We ran DFT-PBE on L10 ZnNi and found that its volume per atom is 12 A^3/atom. Experimentally, it has a volume of 12.19 Å³/atom (diffraction). When ZrGeSi [F222] is calculated with DFT-PBEsol, the volume per atom is 17 A^3/atom. When Sn₃S₂ [P2₁/m] is calculated with rev-vdW-DF2, the volume per atom is 26 A^3/atom. We ran DFT (LDA) on AlGa₅Sb₆ [Pm] and found that its volume per atom is 28 A^3/atom. When AlAg₂Mg [Fm3̄m] is calculated with EAM (force field), the volume per atom is 19 A^3/atom. When Li2PdGa [F-43m] is calculated with DFT-PBEsol, the volume per atom is 14 A^3/atom. We ran PET-MAD-S 1.6 (machine-learned potential) on Sr2Pb2BiAs2Cl3 [Cm] and found that its volume per atom is 30 A^3/atom. When Si₂GeSn [Cm] is calculated with DFT-PBEsol, the volume per atom is 24 A^3/atom. We ran PET-OMat-S (machine-learned potential) on Ga₆La [P4/nbm] and found that its volume per atom is 21 A^3/atom. We ran DFT-PBEsol on ZrTi2N3 [I4/mmm] and found that its volume per atom is 10 A^3/atom. When In3AlN4 [Pmmm] is calculated with MACE-MPA-0 (machine-learned potential), the volume per atom is 12 A^3/atom. We ran PBE+D3 on ZnMgO₂ [Cmmm] and found that its volume per atom is 13 A^3/atom. When AuYGe [P6₃mc] is calculated with DFT-PBE, the volume per atom is 21 A^3/atom. As measured, AuYGe (P63mc) has a volume of 20.52 Å³/atom (diffraction). We ran MACE-MPA-0+D3(BJ) (machine-learned potential) on Sr4HfZr3O12 [P4/m] and found that its volume per atom is 14 A^3/atom. When BeNaAs [P6₃/mmc] is calculated with DFT-PBE, the volume per atom is 19 A^3/atom. As measured, it has a volume of 18.85 Å³/atom (diffraction). When moganite (SiO2) [C2/c] is calculated with BKS (force field) (remark: doubtful), the volume per atom is 12 A^3/atom. Experimentally, SiO2 (C2/c) has a volume of 12.67 Å³/atom (298 K, diffraction). When GaAl4Sb5 [R3m] is calculated with PET-MAD-S 1.6+D3(BJ) (machine-learned potential), the volume per atom is 29 A^3/atom. When AlGa₂Sc₃N₆ [Cm] is calculated with DFT-PBEsol, the volume per atom is 12 A^3/atom. When GeSiO₄ [C222₁] is calculated with SevenNet-0+D3(BJ) (machine-learned potential), the volume per atom is 14 A^3/atom. We ran rVV10 on SnGeSeTe [Pm] and found that its volume per atom is 30 A^3/atom. When Ga₂TaScAs₂ [F222] is calculated with PET-OMat-S (machine-learned potential), the volume per atom is 17 A^3/atom. When TiTaAl4 [Amm2] is calculated with DFT (LDA), the volume per atom is 15 A^3/atom. When GaIn₄La₃ [I4/mcm] is calculated with DFT-PBEsol, the volume per atom is 27 A^3/atom. We ran DFT-PBEsol on InGaO₃ [R3] and found that its volume per atom is 12 A^3/atom. Experimentally, InGaO3 (P63/mmc) has a volume of 11.42 Å³/atom (diffraction).